Calculated properties

When CaGeI4 (space group C2/m) is calculated with r2SCAN+rVV10, the conduction-band effective mass is 0.38 m_0. When SnCoGe (space group F-43m) is calculated with DFT-PBEsol, the enthalpy of formation is -0.1 eV per atom. When Hf2ZnN (space group R-3m) is calculated with DFT-PBEsol, the Debye temperature from elastic constants is 366.0 K. When chalcopyrite magnesium silicon arsenide (space group I-42d) is calculated with DFT-PBEsol (remark: without LO-TO splitting), the ω_max(Γ) is 389 cm^-1. When PbCaF4 (space group P4/mmm) is calculated with WC (remark: doubtful), the conduction-band effective mass is 0.87 m_0. When Nb2ReZn (space group P4/mmm) is calculated with DFT-PBEsol, the DOS within ~0.2 eV of EF is 0.682 states/eV per atom, the mean carrier speed at the Fermi energy is 3.722 10⁵ m/s, the modulus of rigidity (Hill average) is 70.93 GPa, the VRH Young's modulus is 190.9 GPa, the elastic tensor component C11 is 300.7 GPa and the elastic tensor component C12 is 173.2 GPa. When Mo2SnPbO8 (space group P21) is calculated with DFT (LDA) (remark: doubtful: it includes the strain energy of another functional's geometry), the enthalpy of formation is -2.0 eV per atom. We ran DFT (r2SCAN) on SrMgCu2Ga2 (space group P-3m1) and found that its DOS within ~0.2 eV of EF is 0.347 states/eV per atom, its Drude ħω_p (rms average over x, y and z) is 5.354 eV, its basal-plane Drude plasma energy ħω_p is 6.444 eV, its intraband plasma frequency ωp (E ∥ c) is 1.716 eV, its directionally averaged resistivity–mean free path product is 14.48 10⁻¹⁶ Ω m² and its basal-plane ρλ is 10.25 10⁻¹⁶ Ω m². We ran DFT-PBEsol on Cd2Zn3S3Se2 (space group Imm2) and found that its hole conductivity effective mass (directional harmonic mean) is 0.287 m_0, its modulus of rigidity (Hill average) is 24.31 GPa, its VRH Young's modulus is 64.97 GPa, its Poisson's ratio νH in the Hill approximation is 0.336 and its longitudinal wave speed cL in a polycrystal is 4.450 km s⁻¹. We ran SevenNet-0 (machine-learned potential) on Ta3Mn3Ir3AlTl2 (space group Imm2) and found that its isotropic aggregate VS is 1.381 km s⁻¹ and its Debye temperature from elastic constants is 185.1 K. We ran DFT-PBEsol on HfSH2 (space group Pmn21) and found that its lowest optical phonon frequency at Γ (imaginary shown as negative) is 113.0 cm^-1. We ran SevenNet-0 (machine-learned potential) on MnIn (space group P6/mmm) (uniaxial strain ε = +1% along [11-20]) and found that its lowest optical phonon frequency at Γ (imaginary shown as negative) is 44.39 cm^-1. We ran DFT-PBEsol on RuPd (space group R-3m) and found that its basal-plane ρλ is 4.859 10⁻¹⁶ Ω m² and its out-of-plane (c-axis) ρλ product is 4.409 10⁻¹⁶ Ω m². When KNa2POS3 (space group Cm) (at a pressure of 0.5 GPa) is calculated with hybrid DFT (HSE06), the theoretical bandgap energy is 4.3 eV. We ran hybrid DFT (HSE06) on GaAlN2 (space group P3m1) (remark: doubtful: it includes the strain energy of another functional's geometry) and found that its ΔE relative to R3m is -13.99 meV per atom. When ordered InAs0.25Sb0.75 (space group I-42m) is calculated with DFT-PBEsol, the cell volume per atom is 33 Å³ per atom. We ran PET-OMAD-S (machine-learned potential) on ordered Ga0.5Al0.5BN2 (space group R3m) (under biaxial strain of +1% in the (0001) plane, other dimensions fixed) and found that its strain energy per atom is 3.002 meV per atom and its half-trace of the in-plane stress tensor (compression negative) is 5.640 GPa. When Zr4TeSe7 (space group P3m1) is calculated with rVV10, the modulus of rigidity (Hill average) is 21.02 GPa, the VRH Young's modulus is 52.03 GPa, the highest phonon frequency at q = 0 for the cell used in the calculation is 237.5 cm^-1, the formation energy referenced to the P-3m1 phases of ZrTe2 and ZrSe2 is 5.376 meV per atom and the Poisson's ratio νH in the Hill approximation is 0.238. We ran hybrid DFT (HSE06) on Cu2SiS3 (space group Cmc21) and found that its enthalpy of formation is -0.6 eV per atom. We ran HSE06+D3(BJ) on GaS (gallium(II) sulfide) (space group C2/m) and found that its cell volume per atom is 21 Å³ per atom. In the lab, GaS (P63/mmc) shows a volume of 21.57 Å³/atom (diffraction). When Cu3Al (space group P63/mmc) is calculated with DFT (r2SCAN), the enthalpy of formation is -0.2 eV per atom. When Cu3Al (phase not stated) is measured, the formation enthalpy is -16.8 kcal/mol (298 K). We ran vdW-DF-C09 on Si2Te (space group Cmcm) (at 2 GPa) and found that its DOS within ~0.2 eV of EF is 0.236 states/eV per atom. When ordered Mg0.5Zn0.5Sc (space group P4mm) is calculated with vdW-DF2, the enthalpy of formation is -0.1 eV per atom. We ran TM on Zr3Ir2CuAl3 (space group P-62m) and found that its cell volume per atom is 17 Å³ per atom. We ran PET-OMAD-S (machine-learned potential) on In3AlN2SbP (space group Cm) and found that its cell volume per atom is 21 Å³ per atom. When Li4SrN2 (space group I41/amd) is calculated with hybrid DFT (HSE06), the theoretical bandgap energy is 1.9 eV. When Zr3C2P (space group P63/mmc) is calculated with DFT (LDA), the enthalpy of formation is -1.1 eV per atom. We ran EAM (force field) on Mo2Au (space group Fmmm) (remark: doubtful: it relaxed to a cell whose proportions differ from the given one's by over 8%) and found that its highest phonon frequency at q = 0 for the cell used in the calculation is 243.8 cm^-1. When Y3Ir2CuAl3 (space group P-62m) is calculated with DFT (r2SCAN), the enthalpy of formation is -0.8 eV per atom. When Mg3Zn3S2Se2Te2 (space group P1) is calculated with DFT (r2SCAN) (remark: doubtful), the hole conductivity effective mass (directional harmonic mean) is 0.656 m_0. We ran PET-MAD-S 1.6+D3(BJ) (machine-learned potential) on ordered Hf0.5Zr0.5SSe (space group Cm) (uniaxial strain ε = +1% along [010]) (remark: without LO-TO splitting) and found that its ω_max(Γ) is 300 cm^-1. When LaVO4 (space group I41/a) is calculated with CAM-B3LYP, the theoretical direct gap Eg,dir is 8.167 eV.